First-principles data

Calculations on ZrNBr (space group Pmmn) (on the lattice of ZrNI) with HSE06@PBE yield a theoretical Eg (direct) of 3.066 eV.
With PBE+U, we obtain for monoclinic SrVGeO₅ (space group No. 15) a magnetic moment per atom of 0.12 μB per atom.
Calculations on rhombohedral Zr₄MoN₅ (space group No. 166) with PBE yield a theoretical density of 7.523 g/cm3, a nearest-neighbor distance averaged over all atoms of 2.261 angstrom, a lattice parameter a of 3.231 angstrom, a unit cell dimension c of 38.87 angstrom and a mean distance between the zirconium site and the 6 closest atoms of 2.285 angstrom.
Experiment gives W2C (P-31m) a Young's modulus of 444 GPa (polycrystal, extrapolated to zero porosity from the density dependence) and a Poisson's ratio of 0.286 (polycrystal). Calculations on epsilon-W₂C with PET-OMAD-S (machine-learned potential) yield a shear modulus (VRH average) of 134.3 GPa, a VRH Young's modulus of 354.5 GPa, an energy relative to the Pbcn phase of -0.860 meV/atom, a VRH Poisson's ratio of 0.319, a longitudinal wave velocity of the polycrystalline aggregate of 5.454 km s⁻¹ and an aggregate shear-wave velocity VS of 2.810 km s⁻¹.
Calculations on tetragonal InBAs₂ (space group No. 115) (+4.5% (001) biaxial strain, out-of-plane dimension fixed) with PBE yield a lowest optical phonon frequency at Γ (imaginary shown as negative) of 82.41 1/cm.
Calculations on trigonal MgPb₅Se₃Te₃ (space group No. 156) with PBEsol yield a V/N of 38.1 Å³/atom.
With PBEsol, we obtain for Tl3Ge (space group P63/mmc) a formation energy per atom of 0.16 eV per atom.
With SevenNet-0 (machine-learned potential), we obtain for monoclinic SnGe₄Si₇ (space group No. 8) a bulk modulus B of 69 GPa.
With PET-OMat-S (machine-learned potential), we obtain for orthorhombic Ti₃Pd₃Ga₂B (space group No. 38) a formation energy per atom of -0.47 eV per atom.
Calculations on cubic ordered Ga₀.₂₅Al₀.₇₅N (space group No. 215) with PET-OMat-S (machine-learned potential) yield a V/N of 10.9 Å³/atom.
Calculations on hexagonal Ir₂GaPb (space group No. 187) with PBE yield a V/N of 19.2 Å³/atom.
Calculations on Sb4AlGaN3P3 (space group P3m1) with PET-OMat-S (machine-learned potential) yield a formation energy per atom of 0.18 eV per atom.
With PBEsol, we obtain for orthorhombic TaNbSe₅ (space group No. 25) a theoretical density of 5.141 g/cm3, a nearest-neighbor distance averaged over all atoms of 2.381 angstrom, a lattice parameter a of 4.747 angstrom, a b of 15.29 angstrom, a unit cell dimension c of 5.951 angstrom and an average Se-site bond length (first coordination sphere) of 2.605 angstrom.
Calculations on orthorhombic PbHgSeTe (space group No. 25) with SCAN (remark: doubtful: it includes the strain energy of another functional's geometry) yield a formation energy per atom of -0.17 eV per atom.
With SevenNet-0 (machine-learned potential), we obtain for HfZrO4 (space group P-4m2) a V/N of 11.5 Å³/atom.
Calculations on tetragonal CoNi₂Al₃ (space group No. 123) with PBE yield a DOS near EF (about ±0.2 eV) of 0.476 states/eV per atom.
With MACE-MPA-0 (machine-learned potential), we obtain for orthorhombic Mo₂Co₃Pt₃ (space group No. 47) a V/N of 13.8 Å³/atom.
Calculations on triclinic ScNb₂VB₄ (space group No. 1) (P1 ordering, 59% unlike pairs) with PBE yield a theoretical density of 6.017 g/cm3, a nearest-neighbor distance averaged over all atoms of 2.095 angstrom, a lattice parameter a of 4.668 angstrom, a b of 6.223 angstrom and a unit cell dimension c of 6.593 angstrom.
With r²SCAN, we obtain for NaCl-type ScC a DOS near EF (about ±0.2 eV) of 0.674 states/eV per atom and a Fermi-surface average of vF of 5.954 10⁵ m/s.
Calculations on MnFe2Ni3 (space group Pmmm) (-2.4% biaxial strain in the (100) plane) with PBEsol (remark: doubtful) yield an E(ε) − E(0) of 16.20 meV/atom.
With PET-MAD-S 1.6 (machine-learned potential), we obtain for tetragonal In₃AsSb₂ (space group No. 119) (biaxial ε∥ = +0.75%, (001) plane) an E(ε) − E(0) of 0.703 meV/atom and an average in-plane stress (tensile positive) of 0.461 GPa.
Calculations on tetragonal NaAuCl₂ (space group No. 123) (constrained to the NaAgCl₂ lattice) with WC (remark: doubtful) yield a DOS near EF (about ±0.2 eV) of 0.133 states/eV per atom.
Calculations on B2 CoTi with PBEsol yield a DOS near EF (about ±0.2 eV) of 1.006 states/eV per atom, a Fermi-surface average of vF of 3.264 10⁵ m/s, a spin polarization P close to the Fermi level of 22.11 % and a max. atomic spin moment ms of 0.807 μB.
Measurements on MnAs (Pnma) find a volume of 16.73 Å³/atom (diffraction). With PBEsol, we obtain for alpha-MnAs a V/N of 14.9 Å³/atom.